Calculated properties

r2SCAN predicts that hcp titanium ((0001)-plane biaxial strain: -1.6%) (remark: without LO-TO splitting) has a top optical phonon of 181 cm⁻¹.
LDA gives Pd2InSb in P21 (at 4 GPa) (remark: doubtful) a density of states within about 0.2 eV of the Fermi level of 0.287 states/eV per atom.
PBE gives orthorhombic FeCo3 in Pmmm a net moment of 1.81 μB per atom.
PET-OMat-S (machine-learned potential) predicts that PdPt4Ni3 in P4mm has an elastic constant C44 of 96.87 GPa, a Poisson's ratio (Hill average) of 0.346, a longitudinal speed of sound in a polycrystal of 4.417 km/s, a transverse speed of sound in a polycrystal of 2.142 km/s and an elastic Debye temperature of 298.3 K.
PBE gives tetragonal Ag2Se (silver(I) selenide) in I4/mmm ((001)-plane biaxial strain: -1%) (remark: without LO-TO splitting) a top optical phonon of 71 cm⁻¹.
PBEsol gives orthorhombic Ga4PSb3 in Pmm2 (constrained to the In4PSb3 lattice) a mean distance to the nearest neighbour of 2.672 Å and a mean distance from the Ga site to its 4 nearest neighbours of 2.757 Å.
HSE06@PBE gives an ultrathin sheet of HfSn3S8 a theoretical band gap of 1.85 eV.
rev-vdW-DF2 gives RuBNP in P-6m2 a density of 4.564 g/cm³, a mean distance to the nearest neighbour of 1.864 Å, a lattice constant a of 3.228 Å, a lattice constant c of 6.325 Å and a mean distance from the Ru site to its 3 nearest neighbours of 1.864 Å.
In experiments on Cu2Te (hexagonal, P6/mmm), the formation enthalpy is -41.8 kJ/mol, or -0.144 eV/atom (298 K). revTPSS gives tetragonal Cu2Te (cuprous telluride) in I41/amd (remark: doubtful: it includes the strain energy of another functional's geometry) an energy of formation of 0.31 eV per atom.
PBEsol gives trigonal In3As2Sb in P3m1 a shear modulus (Hill average) of 23.38 GPa, a Young's modulus (Hill average) of 60.70 GPa, an elastic constant C11 of 85.10 GPa, an elastic constant C12 of 35.16 GPa, an elastic constant C13 of 28.91 GPa and an elastic constant C33 of 94.55 GPa.
PBE gives Al3PAs2 in P3m1 a theoretical band gap of 1.42 eV.
r2SCAN gives monoclinic NbVMoO8 in Cm (-1% [001] uniaxial strain) a lattice constant a of 20.06 Å, a lattice constant b of 3.733 Å, a lattice constant c of 3.923 Å, a density of 4.158 g/cm³, a mean distance to the nearest neighbour of 1.781 Å and a shortest distance from V to its first shell of neighbours of 1.612 Å.
HSE06 predicts that orthorhombic Nb3VO8 in Cmmm (+2.4% [001] uniaxial strain) has a largest spin moment on one atom of 2.403 μB.
HSE06@PBE gives trigonal GeNbAsO6 in P312 a theoretical band gap of 2.16 eV.
r2SCAN gives TiSi2GeO8 in P-1 (remark: doubtful) a mean electron mass of 2.27 electron masses.
GW (G₀W₀@PBE) predicts that Sn2PtS5Se in Cm (+3% biaxial strain in the (100) plane) has a theoretical smallest direct gap of 1.704 eV.
PBEsol gives rhombohedral Li4AuCuSb2 in R3m a shear modulus (Hill average) of 28.47 GPa, a Young's modulus (Hill average) of 73.75 GPa, an elastic constant C11 of 115.9 GPa, an elastic constant C12 of 41.69 GPa, an elastic constant C13 of 22.18 GPa and an elastic constant C33 of 137.0 GPa.
HSE06@PBE gives an ultrathin sheet of Bi2Se2Te (biaxially strained in plane by +1%) a theoretical smallest direct gap of 1.754 eV.
Experimentally, unstrained CuInSe2 (I-42d) has a highest zone-centre phonon of 212 cm⁻¹ (unpolarised far-infrared reflectivity). PET-OMat-S (machine-learned potential) gives CuAu-ordered copper indium diselenide (+3% [001] uniaxial strain) (remark: without LO-TO splitting) a top optical phonon of 199 cm⁻¹.
HSE06@PBE predicts that tetragonal Li2CaGeO4 (lithium calcium germanate) in I-42m ((001)-plane biaxial strain: -0.5%) has a theoretical band gap of 6.16 eV.
PBE predicts that hexagonal V3Fe3Sn2 in P-6m2 (+4.5% [0001] uniaxial strain) has a volume of 15.0 Å³ per atom.
Experimentally, WSe2 (monolayer, P63/mmc) has a hole mass of 0.45 m_e (monolayer, temperature dependence of Shubnikov-de Haas oscillation amplitude). GLLB-SC gives 2H-tungsten diselenide ((0001)-plane biaxial strain: -2%) (remark: doubtful) a hole mass (harmonic mean over directions) of 0.552 m_e.
PBE0@PBE predicts that monoclinic Ge4SSe2Te in Pm (uniaxial strain ∥ [100]: +2%, transverse dimensions constant) has a theoretical band gap of 1.85 eV.
r2SCAN+rVV10 gives cubic Mg7Hf in Fm-3m (remark: doubtful: it includes the strain energy of another functional's geometry) an energy of formation of 0.11 eV per atom.